hybrid DFT (HSE06) predicts that NOI [C2/m, monoclinic] has a calculated band gap of 1.65 eV.

hybrid DFT (HSE06) gives CaSiB2O6 [P1, triclinic] a calculated band gap of 7.05 eV.

hybrid DFT (HSE06) predicts that Zn2B2O5 [C2, monoclinic] has a calculated band gap of 5.26 eV.

hybrid DFT (HSE06) predicts that Hf3Ta2O11 [P2_1/c, monoclinic] has a calculated band gap of 4.96 eV.

As measured, LaBiOS2 (P4/nmm) has an optical gap of 1.0 eV (from a Tauc plot that assumes a direct transition, at an unstated temperature, by diffuse reflectance, on a powder). r2SCAN+rVV10 gives monoclinic LaBiOS2 a calculated band gap of 1.02 eV.

hybrid DFT (HSE06) gives AgHg2AuO4 [P-1, triclinic] a calculated band gap of 1.60 eV.

HSE06+D3 gives Pt2SBr2 [I-4m2] a calculated band gap of 2.02 eV.

DFT (r2SCAN) gives SrRh4BiAs2 [P4/mmm, tetragonal] a calculated band gap of 0.00 eV.

hybrid DFT (HSE06) predicts that Na2BaO2 [I-42d] has a calculated band gap of 3.32 eV.

DFT (r2SCAN) gives Rb2K3Cu7P4 [P-3m1, trigonal] a calculated band gap of 1.53 eV.

DFT (r2SCAN) gives BaPd3As2 [P6/mmm, hexagonal] a calculated band gap of 0.00 eV.

HSEsol gives Cu2WSe4 [I-42m] a calculated band gap of 2.03 eV.